Computed values

Formula & Symmetry & System & Theory & Remark & Result & experimental value \\
\hline
Pt$_{5}$Pd & #123 & - & PET-OMat-S (machine-learned potential) & - & C$_{44}$ 69.47 GPa; ν (Hill average) 0.411; longitudinal wave velocity of the polycrystalline aggregate 3.877 km/s; polycrystalline transverse sound velocity 1.505 km/s; Debye temperature from elastic constants 203.5 K & - \\
HfZrAl$_{2}$N$_{4}$ & #160 & - & PET-OMat-S (machine-learned potential) & - & C$_{44}$ 149.6 GPa; ν (Hill average) 0.247; longitudinal wave velocity of the polycrystalline aggregate 7.444 km/s; polycrystalline transverse sound velocity 4.316 km/s; Debye temperature from elastic constants 655.0 K & - \\
Mg4Ni3In & P4/mmm & - & PET-OMat-S (machine-learned potential) & - & C$_{44}$ 58.13 GPa; ν (Hill average) 0.318; longitudinal wave velocity of the polycrystalline aggregate 4.757 km/s; polycrystalline transverse sound velocity 2.458 km/s; Debye temperature from elastic constants 325.4 K & - \\
Sc$_{3}$FeN & #221 & - & PBEsol & - & C$_{44}$ 68.26 GPa; largest atomic spin magnetic moment 2.154 μ_B; ν (Hill average) 0.255; longitudinal wave velocity of the polycrystalline aggregate 6.833 km/s; polycrystalline transverse sound velocity 3.917 km/s; Debye temperature from elastic constants 513.2 K & - \\
Co3Cu5 & P4/mmm & - & MACE-MPA-0 (machine-learned potential) & - & C$_{44}$ 98.17 GPa; ν (Hill average) 0.320; longitudinal wave velocity of the polycrystalline aggregate 5.099 km/s; polycrystalline transverse sound velocity 2.621 km/s; Debye temperature from elastic constants 386.5 K & - \\
SrSc2InGe & I4mm & - & PET-OMAD-S (machine-learned potential) & - & C$_{44}$ 30.37 GPa; ν (Hill average) 0.290; longitudinal wave velocity of the polycrystalline aggregate 4.110 km/s; polycrystalline transverse sound velocity 2.233 km/s; Debye temperature from elastic constants 250.9 K & - \\
FeCoNi$_{6}$ & #123 & - & PET-OMat-S (machine-learned potential) & - & C$_{44}$ 130.4 GPa; ν (Hill average) 0.272; longitudinal wave velocity of the polycrystalline aggregate 5.781 km/s; polycrystalline transverse sound velocity 3.236 km/s; Debye temperature from elastic constants 483.7 K & - \\
LiAg$_{3}$ & #221 & same cell size and shape as PtAg$_{3}$ & PBEsol & - & C$_{44}$ 43.74 GPa; ν (Hill average) 0.339; longitudinal wave velocity of the polycrystalline aggregate 3.755 km/s; polycrystalline transverse sound velocity 1.852 km/s; Debye temperature from elastic constants 245.2 K & - \\
CoPtRh$_{3}$Al$_{3}$ & #99 & - & HSE06 & - & C$_{44}$ 125.2 GPa; ν (Hill average) 0.274; longitudinal wave velocity of the polycrystalline aggregate 6.029 km/s; polycrystalline transverse sound velocity 3.364 km/s; Debye temperature from elastic constants 474.4 K & - \\
KLuS$_{2}$ & #166 & - & CHGNet 0.3.0 (machine-learned potential) & - & C$_{44}$ 17.92 GPa; ν (Hill average) 0.314; longitudinal wave velocity of the polycrystalline aggregate 3.682 km/s; polycrystalline transverse sound velocity 1.917 km/s; Debye temperature from elastic constants 217.7 K & - \\
Y4PdAu2Zn & R-3m & on the lattice of Y4PdCu2Zn & MACE-MPA-0 (machine-learned potential) & - & C$_{44}$ 34.65 GPa; ν (Hill average) 0.328; longitudinal wave velocity of the polycrystalline aggregate 4.066 km/s; polycrystalline transverse sound velocity 2.058 km/s; Debye temperature from elastic constants 245.6 K & - \\
VNb2TiN4 & P3m1 & - & MACE-MPA-0 (machine-learned potential) & - & C$_{44}$ 115.8 GPa; ν (Hill average) 0.304; longitudinal wave velocity of the polycrystalline aggregate 8.729 km/s; polycrystalline transverse sound velocity 4.630 km/s; Debye temperature from elastic constants 712.5 K & - \\
Sc$_{2}$PdRh & #123 & - & PET-OMat-S (machine-learned potential) & - & C$_{44}$ 49.10 GPa; ν (Hill average) 0.329; longitudinal wave velocity of the polycrystalline aggregate 5.100 km/s; polycrystalline transverse sound velocity 2.575 km/s; Debye temperature from elastic constants 330.7 K & - \\
Ru$_{9}$Pt & #187 & - & MACE-MPA-0 (machine-learned potential) & - & C$_{44}$ 155.3 GPa; ν (Hill average) 0.262; longitudinal wave velocity of the polycrystalline aggregate 6.699 km/s; polycrystalline transverse sound velocity 3.803 km/s; Debye temperature from elastic constants 522.0 K & - \\
Sr$_{2}$CoZnO$_{2}$Se$_{2}$ & #156 & - & MACE-MPA-0 (machine-learned potential) & - & C$_{44}$ 28.67 GPa; ν (Hill average) 0.290; longitudinal wave velocity of the polycrystalline aggregate 4.241 km/s; polycrystalline transverse sound velocity 2.305 km/s; Debye temperature from elastic constants 278.3 K & - \\
LaCo$_{2}$Zn$_{2}$ & #139 & same cell size and shape as LaPt$_{2}$Zn$_{2}$ & r2SCAN & - & C$_{44}$ -2.60 GPa; largest atomic spin magnetic moment 1.774 μ_B & - \\
Mn2Au3Al & P4mm & - & PET-OMat-S (machine-learned potential) & - & C$_{44}$ 44.44 GPa; ν (Hill average) 0.408 & - \\
BaV$_{5}$O$_{8}$ & #83 & - & PET-MAD-S 1.6 (machine-learned potential) & - & C$_{44}$ 95.00 GPa; ν (Hill average) 0.266; longitudinal wave velocity of the polycrystalline aggregate 7.650 km/s; polycrystalline transverse sound velocity 4.318 km/s; Debye temperature from elastic constants 647.0 K & - \\
Ca$_{3}$Cr$_{2}$O$_{7}$ & #139 & - & CHGNet 0.3.0 (machine-learned potential) & not the ground state & C$_{44}$ 53.19 GPa; ν (Hill average) 0.354; longitudinal wave velocity of the polycrystalline aggregate 6.651 km/s; polycrystalline transverse sound velocity 3.164 km/s; Debye temperature from elastic constants 466.1 K & - \\
Ba3Nb2HfO9 & P-3m1 & - & SevenNet-0 (machine-learned potential) & - & C$_{44}$ 81.43 GPa; ν (Hill average) 0.296; longitudinal wave velocity of the polycrystalline aggregate 6.022 km/s; polycrystalline transverse sound velocity 3.240 km/s; Debye temperature from elastic constants 441.6 K & - \\
Cu4Zn5 & I4/mmm & - & PET-MAD-S 1.6 (machine-learned potential) & doubtful: it relaxed to a cell whose proportions differ from the given one's by over 8% & C$_{44}$ 75.69 GPa; ν (Hill average) 0.338; longitudinal wave velocity of the polycrystalline aggregate 4.385 km/s; polycrystalline transverse sound velocity 2.168 km/s; Debye temperature from elastic constants 311.4 K & - \\
CuTlTe$_{2}$ & #115 & - & BEEF-vdW & - & C$_{44}$ 18.30 GPa; ν (Hill average) 0.324; longitudinal wave velocity of the polycrystalline aggregate 2.795 km/s; polycrystalline transverse sound velocity 1.425 km/s; Debye temperature from elastic constants 147.1 K & - \\
RbKLiSb & #187 & - & SevenNet-l3i5 (machine-learned potential) & - & C$_{44}$ 9.30 GPa; ν (Hill average) 0.277; longitudinal wave velocity of the polycrystalline aggregate 3.031 km/s; polycrystalline transverse sound velocity 1.683 km/s; Debye temperature from elastic constants 168.4 K & - \\
Mn$_{3}$FeCo$_{4}$ & #123 & - & PBEsol & - & C$_{44}$ 142.0 GPa; ν (Hill average) 0.277; longitudinal wave velocity of the polycrystalline aggregate 6.626 km/s; polycrystalline transverse sound velocity 3.683 km/s; Debye temperature from elastic constants 547.4 K & - \\
δ-SnAu & - & - & PET-OMat-S (machine-learned potential) & - & C$_{44}$ 20.49 GPa; ν (Hill average) 0.369; longitudinal wave velocity of the polycrystalline aggregate 2.902 km/s; polycrystalline transverse sound velocity 1.323 km/s; Debye temperature from elastic constants 154.2 K & Poisson's ratio 0.3 (hexagonal, resonance) \\
W$_{3}$MoCu$_{2}$Al$_{10}$ & #123 & - & PET-OMat-S (machine-learned potential) & - & C$_{44}$ 100.9 GPa; ν (Hill average) 0.214; longitudinal wave velocity of the polycrystalline aggregate 6.220 km/s; polycrystalline transverse sound velocity 3.750 km/s; Debye temperature from elastic constants 503.2 K & - \\
Al$_{8}$As$_{7}$Sb & #121 & - & MACE-MPA-0 (machine-learned potential) & - & C$_{44}$ 46.41 GPa; ν (Hill average) 0.314; Vickers hardness (empirical model) 5.011 GPa; longitudinal wave velocity of the polycrystalline aggregate 5.726 km/s; polycrystalline transverse sound velocity 2.985 km/s; Debye temperature from elastic constants 344.6 K & - \\
IrCoGa$_{2}$ & #123 & - & MACE-MPA-0 (machine-learned potential) & - & C$_{44}$ 81.31 GPa; ν (Hill average) 0.357; longitudinal wave velocity of the polycrystalline aggregate 4.868 km/s; polycrystalline transverse sound velocity 2.298 km/s; Debye temperature from elastic constants 326.4 K & - \\
Hf3Zr3PtSb2 & P-62m & - & PET-MAD-S 1.6 (machine-learned potential) & - & C$_{44}$ 64.89 GPa; ν (Hill average) 0.295; longitudinal wave velocity of the polycrystalline aggregate 4.198 km/s; polycrystalline transverse sound velocity 2.265 km/s; Debye temperature from elastic constants 269.8 K & - \\
Sc$_{3}$Ag$_{2}$ & #139 & - & PET-OMat-S (machine-learned potential) & - & C$_{44}$ 50.76 GPa; ν (Hill average) 0.301; longitudinal wave velocity of the polycrystalline aggregate 4.454 km/s; polycrystalline transverse sound velocity 2.378 km/s; Debye temperature from elastic constants 284.6 K & - \\
Ba$_{3}$PtPd$_{8}$ & #166 & - & PET-OMAD-S (machine-learned potential) & - & C$_{44}$ 37.92 GPa; ν (Hill average) 0.343; longitudinal wave velocity of the polycrystalline aggregate 3.765 km/s; polycrystalline transverse sound velocity 1.839 km/s; Debye temperature from elastic constants 227.5 K & - \\
BaCaSn$_{2}$O$_{6}$ & #123 & - & MACE-MPA-0 (machine-learned potential) & - & C$_{44}$ 69.53 GPa; ν (Hill average) 0.262; longitudinal wave velocity of the polycrystalline aggregate 6.417 km/s; polycrystalline transverse sound velocity 3.642 km/s; Debye temperature from elastic constants 499.7 K & - \\